GW (G₀W₀@PBE) gives trigonal GaN2Sc [#156] (+4.5% equibiaxial strain in (11-20)) a calculated Eg of 2.6 eV. HSE06 predicts that SiGe7 [Pmm2] (remark: doubtful: the step to a band edge, which was taken from another method's bands, may not hold here) has a calculated Eg of 0.7 eV. HSE06@PBE predicts that SnO2 [P6222] has a calculated Eg of 3.5 eV. As measured, SnO2 (phase not stated) has a band gap of 3.5 eV (before swift heavy ion irradiation). PBE0 gives trigonal As3B2Ga [#156] a calculated Eg of 1.6 eV. PBE gives orthorhombic NbO4Ru [#65] a calculated Eg of 0.0 eV. HSE06@PBE gives monoclinic Ge2HfO8Si [#12] a calculated Eg of 4.5 eV. LDA+U predicts that tetragonal magnesium metatitanate [#99] has a calculated Eg of 3.1 eV. Experiment gives MgTiO3 (R-3) a band gap of 3.7 eV (298 K). GW (G₀W₀@PBE) predicts that tetragonal HfO8Zr3 [#115] (-2% uniaxial strain parallel to [110]) has a calculated Eg of 5.7 eV. rVV10 predicts that trigonal Ge2Sc2Te5 [#164] has a calculated Eg of 0.7 eV. HSEsol predicts that Sr2ZrTiO6 [Fm-3m] has a calculated Eg of 3.8 eV. TASK gives monoclinic C2GeSn [#8] (-0.5% equibiaxial strain in (001)) a calculated Eg of 2.6 eV. RPBE predicts that trigonal Cd5HgS6 [#156] has a calculated Eg of 1.1 eV. LDA predicts that tetragonal HgI4Zn [#115] (-2.4% equibiaxial strain in (001)) has a calculated Eg of 1.3 eV. r2SCAN gives GdMn2AlAs [I4mm] a calculated Eg of 0.0 eV. HSE06 gives ZnSiN2 [R3m] a calculated Eg of 2.0 eV. LDA gives trigonal S4SnTi [#156] a calculated Eg of 0.3 eV. revTPSS gives MnIrNiIn [F-43m] a calculated Eg of 0.0 eV. PBE0@PBE predicts that B1 magnesia has a calculated Eg of 7.2 eV. Experiment gives MgO (Fm-3m) a band gap of 7.8 eV (direct). revTPSS predicts that tetragonal NbO4Si [#109] (remark: doubtful: a missing or small moment may come from starting with too little spin, or none) has a calculated Eg of 0.0 eV. BLYP gives tetragonal Cd3Mn [#123] (strained +2.25% in shear between [100] and [001]) a calculated Eg of 0.0 eV. GLLB-SC predicts that WMoTe4 [P-6m2] has a calculated Eg of 1.1 eV. r2SCAN gives TaWMo2N2 [P21/m] a calculated Eg of 0.0 eV. HSE06 gives YSc2InN4 [P4mm] (at 7.5 GPa) a calculated Eg of 1.4 eV. GW (G₀W₀@PBE) predicts that HfTiO4 [I-4m2] (-2.4% biaxial strain in the (001) plane) has a calculated Eg of 4.3 eV. Experimentally, HfTiO4 (orthorhombic, Pbcn) has an optical gap of 3.42 eV (nanostructure, nanocrystalline sputtered film, allowed indirect transition, optical transmission). optB88-vdW predicts that orthorhombic PbSnTe2 [#51] has a calculated Eg of 0.0 eV. LAK gives cubic GaMo4Se8 [#216] a calculated Eg of 0.0 eV. PW91 gives willemite-II Si3N4 [I-43d] (-1% biaxial strain in the (001) plane) a calculated Eg of 4.1 eV. Experiment gives unstrained Si3N4 (amorphous) a band gap of 5.0 eV (298 K). GW (G₀W₀@PBE) predicts that orthorhombic tungsten(VI) oxide [#63] (strained +4.5% in shear between [001] and [100]) has a calculated Eg of 2.3 eV. When unstrained WO3 (monoclinic, P21/c) is measured, the band gap is 2.61 eV (powder, UV-vis diffuse reflectance). PBEsol gives rhombohedral In2STe [#166] (at 1.5 GPa) a calculated Eg of 0.0 eV. BLYP predicts that Ba2TiPbO6 [P4/mmm] (remark: doubtful: the gap is so narrow that the bands may be crossed or inverted) has a calculated Eg of 0.1 eV. PBE predicts that tetragonal Cr2OSe [#115] (alternating spin-up and spin-down (100) planes) has a calculated Eg of 0.0 eV. GW (G₀W₀@PBE) predicts that trigonal AlAsB2P2 [#156] (+2.4% uniaxial deformation along [0001], cell otherwise fixed) has a calculated Eg of 1.2 eV.